Simulation summary

compound & space group & system & functional & remark & result & experiment \\
\hline
CuMg₃O₄ & R3̄m & - & r2SCAN & - & mass per unit volume 4.482 g/cm³; mean nearest-neighbour distance 2.092 Å; a-axis lattice constant 2.975 Å; unit-cell edge length c 29.07 Å; mean Cu-site bond distance (CN = 6) 2.126 Å & - \\
SnGeSeTe & R3̄m & R3̄m site ordering, fraction of unlike pairs = 38% & r2SCAN & - & mass per unit volume 6.134 g/cm³; mean nearest-neighbour distance 2.943 Å; a-axis lattice constant 4.238 Å; unit-cell edge length c 83.11 Å & - \\
CdZr₃Se & Cmcm & - & r2SCAN & - & mass per unit volume 6.918 g/cm³; mean nearest-neighbour distance 2.698 Å; a-axis lattice constant 3.489 Å; unit-cell parameter b 12.92 Å; unit-cell edge length c 9.905 Å; mean Se-site bond distance (CN = 6) 2.654 Å & - \\
Nb₂AlC MAX phase & - & - & r2SCAN & - & mass per unit volume 6.412 g/cm³; mean nearest-neighbour distance 2.355 Å; a-axis lattice constant 3.104 Å; unit-cell edge length c 13.96 Å; mean Nb-site bond distance (CN = 3) 2.183 Å & density = 6.34 g/cm³ (polycrystal), a = 3.107, c = 13.888 Å (X-ray diffraction) \\
CsCdSbP2 & C2/m & - & r2SCAN & - & mass per unit volume 4.618 g/cm³; mean nearest-neighbour distance 2.732 Å; a-axis lattice constant 15.05 Å; unit-cell parameter b 4.088 Å; unit-cell edge length c 10.93 Å; ∠(a, c) of the conventional cell 113.5 degrees & - \\
HfSn₄S₇Se₃ & P3m1 & - & r2SCAN+rVV10 & - & mass per unit volume 5.180 g/cm³; mean nearest-neighbour distance 2.596 Å; a-axis lattice constant 3.700 Å; unit-cell edge length c 30.14 Å; mean Hf-site bond distance (CN = 6) 2.605 Å & - \\
Pt₃Al₅ & C2/m & - & r2SCAN & - & mass per unit volume 9.979 g/cm³; mean nearest-neighbour distance 2.610 Å; a-axis lattice constant 11.60 Å; unit-cell parameter b 2.848 Å; unit-cell edge length c 9.101 Å; ∠(a, c) of the conventional cell 127.1 degrees & - \\
Co₄Pd₄PtCu₄ & I4/m & - & PBEsol & - & mass per unit volume 11.33 g/cm³; mean nearest-neighbour distance 2.487 Å; a-axis lattice constant 9.393 Å; unit-cell edge length c 3.690 Å; mean Cu-site bond distance (CN = 12) 2.577 Å & - \\
PbLaN & P4/nmm & - & r2SCAN & - & mass per unit volume 7.591 g/cm³; mean nearest-neighbour distance 2.686 Å; a-axis lattice constant 4.257 Å; unit-cell edge length c 8.692 Å; mean Pb-site bond distance (CN = 9) 3.677 Å & - \\
Zr3TiS8 & P-43m & - & HSE06 & - & mass per unit volume 4.022 g/cm³; mean nearest-neighbour distance 2.462 Å; a-axis lattice constant 6.203 Å; average distance from the S site to the atoms in its nearest-neighbour shell 2.502 Å & - \\
TiCuPd & P6/mmm & - & r2SCAN & - & mass per unit volume 8.355 g/cm³; mean nearest-neighbour distance 2.518 Å; a-axis lattice constant 4.372 Å; unit-cell edge length c 10.46 Å; mean Pd-site bond distance (CN = 11) 2.744 Å & - \\
NbTaGe & I4/mmm & - & r2SCAN & - & mass per unit volume 11.08 g/cm³; mean nearest-neighbour distance 2.670 Å; a-axis lattice constant 3.820 Å; unit-cell edge length c 14.23 Å; mean Nb-site bond distance (CN = 5) 2.723 Å & - \\
C₂₄H₁₅F₆O₈PSe₈ & P1̄ & - & rVV10 & - & mass per unit volume 2.719 g/cm³; mean nearest-neighbour distance 1.348 Å; a-axis lattice constant 7.300 Å; unit-cell parameter b 10.07 Å; unit-cell edge length c 10.99 Å; mean Se-site bond distance (CN = 2) 1.906 Å & - \\
Ge₃Sn₂C₃ & P6̄m2 & - & r2SCAN+rVV10 & - & mass per unit volume 4.802 g/cm³; mean nearest-neighbour distance 2.168 Å; a-axis lattice constant 3.752 Å; unit-cell edge length c 13.93 Å; mean Sn-site bond distance (CN = 3) 2.166 Å & - \\
RuNiAg₅Al & Pmm2 & - & r2SCAN & - & mass per unit volume 9.604 g/cm³; mean nearest-neighbour distance 2.702 Å; a-axis lattice constant 4.523 Å; unit-cell parameter b 5.482 Å; unit-cell edge length c 5.063 Å; mean Ag-site bond distance (CN = 12) 2.822 Å & - \\
Na2ZnSnCl6 & R3 & - & PBEsol & - & mass per unit volume 3.021 g/cm³; mean nearest-neighbour distance 2.545 Å; a-axis lattice constant 6.814 Å; unit-cell edge length c 18.16 Å; mean Zn-site bond distance (CN = 6) 2.468 Å & - \\
Ta3Mo4 & R3m & - & r2SCAN & - & mass per unit volume 13.27 g/cm³; mean nearest-neighbour distance 2.741 Å; a-axis lattice constant 4.528 Å; unit-cell edge length c 19.59 Å; shortest interatomic distance involving Mo 2.695 Å & - \\
TaRu₄Al₃ & Cmmm & - & r2SCAN & - & mass per unit volume 9.939 g/cm³; mean nearest-neighbour distance 2.603 Å; a-axis lattice constant 6.050 Å; unit-cell parameter b 12.17 Å; unit-cell edge length c 6.049 Å; mean Ta-site bond distance (CN = 8) 2.651 Å & - \\
Pd₂C & I4/mcm & - & PBEsol & - & mass per unit volume 10.65 g/cm³; mean nearest-neighbour distance 2.291 Å; a-axis lattice constant 5.237 Å; unit-cell edge length c 5.112 Å; mean C-site bond distance (CN = 10) 2.344 Å & - \\
Mo₃Al & Fm3̄m & - & PBEsol & - & mass per unit volume 8.681 g/cm³; mean nearest-neighbour distance 2.694 Å; a-axis lattice constant 6.222 Å; mean Mo-site bond distance (CN = 8) 2.694 Å & Mo3Al (Pm-3n): density = 8.2 g/cm³ \\
tin(IV) oxide & P2₁ & - & PBEsol & - & mass per unit volume 3.850 g/cm³; mean nearest-neighbour distance 1.944 Å; a-axis lattice constant 5.399 Å; unit-cell parameter b 9.513 Å; unit-cell edge length c 5.732 Å; ∠(a, c) of the conventional cell 118.0 degrees & SnO2 (cassiterite, P42/mnm): density = 6.99 g/cm³ (gem-quality mineral) \\
Mn₂FeAs & F4̄3m & biaxial ε_∥ = +2%, (110) plane & PBEsol & doubtful & mass per unit volume 8.729 g/cm³; mean nearest-neighbour distance 2.424 Å; shortest Fe–neighbor distance in the first coordination shell 2.418 Å; longest Fe–X distance (X = first-shell neighbor) 2.500 Å; lattice strain perpendicular to the (110) planes -1.724 % & - \\
MgIn₂SiO₆ & R3̄ & - & r2SCAN & - & mass per unit volume 6.150 g/cm³; mean nearest-neighbour distance 1.885 Å; a-axis lattice constant 5.231 Å; unit-cell edge length c 12.92 Å; mean In-site bond distance (CN = 3) 2.087 Å & - \\
Heusler NbCo₂Al & Fm3̄m & uniaxial strain ∥ [001]: -0.5% & PBEsol & - & mass per unit volume 7.734 g/cm³; mean nearest-neighbour distance 2.550 Å; shortest Al–neighbor distance in the first coordination shell 2.550 Å; longest Al–X distance (X = first-shell neighbor) 2.550 Å; average Poisson strain 0.171 % & - \\